First-principles data

BaCO3 (barium carbonate) in #188 by DD-r²SCANH with spin-orbit coupling -> calculated electronic band gap 7.6 eV
Nb3YO6 in #182 by r²SCAN -> calculated electronic band gap 1.7 eV
Rh2NdGe2 in #139 by r²SCAN (remark: 4f levels left out) -> calculated electronic band gap 0.0 eV
Sn3InZnCs3 in #11 by r²SCAN -> calculated electronic band gap 0.5 eV
Fe3Sr2O6Te in #139 by HSE -> calculated electronic band gap 2.4 eV
GaLi3P2 in #64 by r²SCAN -> calculated electronic band gap 1.6 eV [experimental value: band gap 2.18 eV (powder, UV-Vis reflectance)]
Sc2CaK2Te5 in #160 by HSE -> calculated electronic band gap 0.9 eV
Fe6H in #115 by r²SCAN -> calculated electronic band gap 0.0 eV
Al2Sb3F15 in #146 by HSE -> calculated electronic band gap 6.4 eV
Nb2Cd4O9 in #165 by r²SCAN -> calculated electronic band gap 2.8 eV
In2Ba3F12 in #127 by r²SCAN -> calculated electronic band gap 5.7 eV
Sc4GaN5 in I4/m by HSE -> calculated electronic band gap 1.6 eV